Q: What does PET-OMat-S (machine-learned potential) give for rutile-type RuO$_{2}$ (at 3 GPa) (remark: without LO-TO splitting)?
A: The top optical phonon is 687 cm-1.
In the lab, RuO2 (rutile, P42/mnm) at ambient pressure shows a highest zone-centre phonon of 716 cm⁻¹ (single crystal, B2g, highest of Raman-active modes only, Raman scattering).

Task: estimate the RPBE result for Sn$_{2}$Pb$_{3}$Si$_{3}$ (P3m1).
Answer: energy of formation 0.34 eV/atom

Q: What does r²SCAN give for Pt2Pd3Ge2Sn3 (P3m1)?
A: The density is 9.986 g/cm³, the mean distance to the nearest neighbour is 2.608 Å, the lattice constant a is 4.091 Å, the lattice constant c is 13.89 Å and the mean distance from the Sn site to its first shell of neighbours is 2.775 Å.

Q: What does PBEsol+D3(BJ) give for SnO (Cmc2$_{1}$)?
A: The calculated smallest direct gap is 1.450 eV.
Experiment gives SnO (P4/nmm) a smallest direct gap of 2.27 eV.

Q: What does GGA-PBEsol give for WMoN2 (P-3m1) (+0.5% biaxial strain in the (0001) plane)?
A: The density of states within about 0.2 eV of the Fermi level is 0.430 states/eV per atom, the mean Fermi velocity is 7.433 10⁵ m/s, the energy relative to the unstrained cell is 1.074 meV/atom and the mean in-plane stress, positive in tension is 3.429 GPa.

Task: estimate the PET-OMAD-S (machine-learned potential) result for ordered Ge$_{2.5}$Sn$_{0.5}$N$_{4}$ (Pm).
Answer: shear modulus (Hill average) 41.31 GPa and Young's modulus (Hill average) 112.0 GPa

Q: What does GGA-PBE give for Cd$_{3}$SeTe$_{2}$ (P3m1) (+1% uniaxial strain along [1-100], other dimensions held) (remark: doubtful: the gap is so narrow that the bands may be inverted)?
A: The mean electron mass is 0.04 m_e.

Q: What does GGA-PBE give for AgCu$_{5}$I$_{6}$ (Pm) (+0.75% uniaxial strain along [010])?
A: The calculated band gap is 1.05 eV.

Task: estimate the MACE-MPA-0 (machine-learned potential) result for Rb5Cl4I (P4/mmm) (at 0.5 GPa).
Answer: lowest optical phonon at the zone centre (negative if imaginary) -59.12 cm⁻¹

Task: estimate the PET-OMAD-S (machine-learned potential) result for CaHf$_{2}$W$_{2}$S$_{6}$ (P4/mmm).
Answer: energy of formation -0.99 eV/atom

Task: estimate the r2SCAN+D3(BJ) result for 1T-TiTe$_{2}$ (P$\bar{3}$m1) (-1.6% biaxial strain in the (0001) plane).
Answer: density of states within about 0.2 eV of the Fermi level 0.424 states/eV per atom, mean Fermi velocity 4.286 10⁵ m/s, energy relative to the unstrained cell 4.139 meV/atom and mean in-plane stress, positive in tension -1.506 GPa

Task: estimate the mBJ result for anatase TiO2 (I41/amd) (-1.6% biaxial strain in the (100) plane).
Answer: mean electron mass 0.83 m_e
Experimentally, unstrained TiO2 (anatase, I41/amd) has an electron mass of 1 m_e (approximate).

Task: estimate the PET-OMat-S (machine-learned potential) result for CdCoF$_{4}$ (Cmmm) (remark: without LO-TO splitting).
Answer: top optical phonon 460 cm-1

Q: What does r2SCAN+D3(BJ) give for ordered W$_{0.5}$Mo$_{0.5}$PI (Pmc2$_{1}$)?
A: The volume is 22.5 Å³/atom.

Task: estimate the GGA-PBE result for a sheet of GeSb2SeTe3 (+2% uniaxial strain along a shortest lattice vector, other dimensions held) (remark: doubtful).
Answer: ionization energy 5.81 eV

Task: estimate the r²SCAN result for Cu$_{2}$Al$_{3}$ (P$\bar{3}$m1) (-0.8% biaxial strain in the (0001) plane).
Answer: calculated band gap 0.00 eV

Task: estimate the r2SCAN+D3(BJ) result for CrI$_{2}$ (P2$_{1}$) (+4.5% biaxial strain in the (010) plane).
Answer: volume 35.4 Å³/atom
In the lab, unstrained CrI2 (Cmc21) shows a volume of 33.43 Å³/atom (diffraction).

Task: estimate the SevenNet-0 (machine-learned potential) result for Si$_{3}$TiO$_{8}$ (Cmmm).
Answer: volume 10.1 Å³/atom

Task: estimate the HSE06@PBE result for Sr$_{3}$Hf$_{2}$SnO$_{9}$ (P4/mmm).
Answer: calculated band gap 4.69 eV

Task: estimate the GGA-PBEsol result for ordered Sn$_{0.75}$Si$_{0.25}$O$_{2}$ (Cmmm).
Answer: volume 11.0 Å³/atom

Task: estimate the MS2 result for hexagonal CdTe.
Answer: volume 34.6 Å³/atom
When CdTe (F-43m) is measured, the volume is 34.01 Å³/atom (diffraction).

Q: What does r²SCAN give for Sr$_{2}$AuSbS$_{4}$ (Pmmm) (at 1.5 GPa)?
A: The calculated band gap is 0.00 eV.

Task: estimate the GGA-PBE result for a two-dimensional structure of TaInPI (remark: doubtful).
Answer: work function 3.27 eV

Task: estimate the r²SCAN result for 1T-PtSe2 (P-3m1) (+2% uniaxial strain along [0001], other dimensions held).
Answer: calculated band gap 0.00 eV
Experimentally, PtSe2 (1T, P-3m1) has a band gap of 0.62 eV (film, bilayer, scanning tunneling spectroscopy).